First-principles data

monoclinic Y2AlSnSi2 [C2/m] by PET-OMat-S (machine-learned potential) => G_H 41.95 GPa, Young's modulus (Voigt–Reuss–Hill average) 106.0 GPa
rhombohedral AgBiS2 [R-3m] by LDA => average volume per atom 20.9 Å3/atom [observed: AgBiS2 (P-3m1): volume = 22.79 Å³/atom (diffraction)]
Pb2SnSSe2 [P3m1], (11-20) surface, 8.6 Å film by PBE => valence band maximum below the vacuum level 4.48 eV
β-Si3N4 [P63/m], (0001)-oriented surface, 5.8 Å thick layer by LDA => surface energy σ 3.03 J/m^2 [observed: Si3N4 (phase not stated): mean surface energy = 1.8 J/m² (clean powder)]
Ti2Mo2TeSe7, sheet by MACE-MPA-0 (machine-learned potential) => formation energy -0.79 eV atom⁻¹
tetragonal Li2Sn5 [P4/mbm], (100)-oriented surface, 5.1 Å thick layer by PBE => DOS near E_F (about ±0.2 eV) 0.418 states/eV per atom
trigonal GaAl2As3 [P3m1], (11-20)-oriented surface, 8.0 Å thick layer by LDA => valence band maximum below the vacuum level 5.32 eV
Sn2SSe [R-3m], (11-20) surface, 4.1 Å film by HSE06 => valence band maximum below the vacuum level 5.23 eV
Rb2BiAsO6 [Fm-3m] by PBEsol => volumetric mass density 6.742 g/cm3, mean nearest-neighbour distance 2.112 Å, lattice parameter along the a axis 8.157 Å, mean bond length at the As site for 6-fold coordination 1.878 Å
B2 MgAu [Pm-3m] by PBE => formation energy -0.62 eV atom⁻¹
rhombohedral Rh3Pb2S2 [R-3m], P at the S position, site fraction 1/8 by PBEsol => DOS near E_F (about ±0.4 eV) 0.465 states/eV per atom
diaspore (HAlO2), (010)-oriented surface, 4.3 Å thick layer by r2SCAN (remark: doubtful: it includes the strain energy of another functional's geometry) => surface energy σ 1.82 J/m^2 [observed: HAlO2 (boehmite, Cmcm): mean surface energy = 0.5 J/m² (surface enthalpy)]
orthorhombic YSc2N3 [Immm] by PBE (remark: doubtful: the gap is so narrow that the bands may be crossed or inverted) => computed energy gap 0.04 eV
TiGaSb [Fdd2], (100) surface, 6.6 Å film by rev-vdW-DF2 => DOS near E_F (about ±0.2 eV) 0.897 states/eV per atom
Mn2CuAuIn8 [P422] by PBEsol (remark: not the ground state) => DOS near E_F (about ±0.4 eV) 0.617 states/eV per atom, spin polarisation near the Fermi level -26.87 %, maximum local spin moment 3.149 μ_B
orthorhombic CoWP [Pnma], (010)-oriented surface, 5.6 Å thick layer by rev-vdW-DF2 => computed energy gap 0.00 eV